Simulation summary

## MgGa2SiAs4 [I-42m], at 600 K
r2SCAN meta-GGA results
wavenumber below which modes carry 50% of the heat in a polycrystal with 100 nm grains: 65 1/cm
wavenumber below which modes carry 90% of the heat in a polycrystal with 100 nm grains: 151 1/cm

## ullmannite-type IrSbS, T = 300 K
r2SCAN meta-GGA results
phonon frequency below which 50% of the heat is carried: 65 1/cm
phonon frequency below which 90% of the heat is carried: 115 1/cm

## Bi(HSeO₃)(SeO₃) [No. 36]
r2SCAN+rVV10 and r2SCAN results
remark: signs depend on the cell's orientation
piezoelectric polarisation per unit strain, e15: -0.02 C/m²
piezoelectric polarisation per unit strain, e24: -0.05 C/m²
piezoelectric polarisation per unit strain, e31: -0.03 C/m²
piezoelectric polarisation per unit strain, e32: -0.10 C/m²
piezoelectric polarisation per unit strain, e33: -0.32 C/m²

## DyMoO₄Br [No. 2]
r2SCAN meta-GGA results
remark: without LO-TO splitting
highest optical phonon frequency at Γ: 963 1/cm

## Bi₄O₃(BO₃)₂ [No. 14]
r2SCAN meta-GGA results
Bi RMS displacement per axis at 0 K: 0.032 angstrom
B RMS displacement per axis at 0 K: 0.056 angstrom
O RMS displacement per axis at 0 K: 0.063 angstrom

## Ba₂FeSbO₆ [No. 225], T = 600 K
r2SCAN+U results
100 × F_cubic/F_harmonic at classical thermal displacements: 25
% of heat-carrying phonon scattering from 4ph processes: 12
coherences' conductivity κC as a percentage of total lattice thermal conductivity: 14

## AgAl5S8 [F-43m]
r2SCAN meta-GGA results
maximum phonon frequency: 486 1/cm
highest Γ-point LO phonon wavenumber: 482 1/cm
first moment of the normalized phonon density of states: 263 1/cm
ΘD from the first moment of the phonon DOS: 505 K
maximum phonon gap width Δω_max: 33 1/cm
phonon zero-point energy EZP: 49.0 meV per atom

## LiCaSb [Pnma], at 600 K
r2SCAN meta-GGA results
wavenumber below which modes carry 50% of the heat in a polycrystal with 100 nm grains: 58 1/cm
wavenumber below which modes carry 90% of the heat in a polycrystal with 100 nm grains: 107 1/cm

## Ca₄SiN₄ [No. 14]
r2SCAN meta-GGA results
calcium phonon band centre: 223 1/cm
silicon phonon band centre: 482 1/cm
nitrogen phonon band centre: 464 1/cm

## MgGa₂TeO₆ [No. 15], hole transport
HSE06 + spin-orbit coupling results
largest ratio of power factor to scattering time at room temperature: 18 ×10¹⁰ W/(m K² s)
largest ratio of power factor to scattering time at 600 K: 24 ×10¹⁰ W/(m K² s)
largest ratio of power factor to scattering time at 900 K: 24 ×10¹⁰ W/(m K² s)

## Mg₂TiSnO₆ [No. 146], T = 600 K
r2SCAN meta-GGA results
Λ_median of heat-carrying phonons: 29 nm
median heat-carrier speed: 4.3 km/s
median lifetime of heat-carrying phonons: 5.2 ps

## CaBi₂Se₄ [No. 166]
r2SCAN+rVV10 results
vibrational Helmholtz free energy at 50 K: 21 meV per atom
vibrational Helmholtz free energy at 100 K: 14 meV per atom
vibrational Helmholtz free energy at 200 K: -13 meV per atom
vibrational Helmholtz free energy at 298 K: -52 meV per atom
vibrational Helmholtz free energy at 600 K: -214 meV per atom
vibrational Helmholtz free energy at 1000 K: -490 meV per atom

## BaY2CuO5 [Pnma], at 600 K
r2SCAN meta-GGA results
100 × F_cubic/F_harmonic at classical thermal displacements: 20
% of heat-carrying phonon scattering from 4ph processes: 11
coherences' conductivity κC as a percentage of total lattice thermal conductivity: 31

## half-Heusler LuNiBi
HSE06 + spin-orbit coupling results
S_undoped(300 K): -3 μV K⁻¹
S_undoped(600 K): -19 μV K⁻¹
S_undoped(900 K): -26 μV K⁻¹

## Sn3(PO4)F3 [R3]
r2SCAN meta-GGA results
calculated min. direct gap: 4.33 eV
calculated fundamental gap including spin–orbit effects: 4.24 eV
measured: optical gap 4.31 eV (at room temperature, by diffuse reflectance, on a powder)

## Li₅ReO₆ [No. 12]
r2SCAN meta-GGA results
energy above hull (E_hull): 0.0 meV per atom
cohesive energy Ec: 4.85 eV/atom
density: 5.14 g cm⁻³
heat of formation with spin-orbit effects included: -2.139 eV/atom

## Yb₂RuH₆ [No. 225]
HSE06 hybrid DFT results
electronic contribution to the dielectric constant: 5.18
refraction index: 2.28
linear birefringence: 0.000
electronic zero-frequency reflectivity R(0): 0.152
electronic dipole polarizability: 12.6 Å³ per formula unit

## CaPO₃F·2H₂O [No. 2]
r2SCAN+rVV10 results
specific isochoric heat capacity cv at T = 298 K: 0.976 J g⁻¹ K⁻¹

## BaCu₂O₂ [No. 141], inner-shell 2p3/2 electrons of Cu atoms
HSE06 hybrid DFT results
binding energy relative to the valence band maximum: 929.64 eV

## Zn₂MnSbO₆ [No. 1], T = 600 K
r2SCAN+U results
phonon frequency below which 50% of the heat is carried: 61 1/cm
phonon frequency below which 90% of the heat is carried: 215 1/cm

## L21 Cu₂MnSn
r2SCAN meta-GGA results
on-site magnetic moment m_Mn: 3.98 Bohr magnetons
measured: ordered moment 4.1 μB (Heusler, for Mn)

## Ba₆Te₃Se₂S [No. 12], T = 600 K
r2SCAN+rVV10 results
phonon thermal conductivity (κph): 1.9 W m-1 K-1
κL (isotopically pure): 1.9 W m-1 K-1
phonon thermal conductivity κph in grains of size 100 nm: 1.5 W m-1 K-1
thermal diffusivity due to phonons: 1.8 mm²/s
volumetric specific heat at constant volume: 1.06 MJ/(m³ K)
heat-capacity-weighted anharmonic linewidth (% of frequency): 3.7

## SO₂ [No. 41]
r2SCAN+rVV10 results
vibrational Helmholtz free energy at 50 K: 74 meV per atom
vibrational Helmholtz free energy at 100 K: 69 meV per atom
vibrational Helmholtz free energy at 200 K: 49 meV per atom
vibrational Helmholtz free energy at 298 K: 21 meV per atom
vibrational Helmholtz free energy at 600 K: -100 meV per atom
vibrational Helmholtz free energy at 1000 K: -312 meV per atom

## AgHfF₅ [No. 71], hole transport
r2SCAN + spin-orbit coupling results
thermopower S with 1e+18 carriers/cm³ at 900 K: 826 μV K⁻¹
thermopower S with 1e+19 carriers/cm³ at 900 K: 628 μV K⁻¹
thermopower S with 1e+20 carriers/cm³ at 900 K: 429 μV K⁻¹
thermopower S with 1e+21 carriers/cm³ at 900 K: 227 μV K⁻¹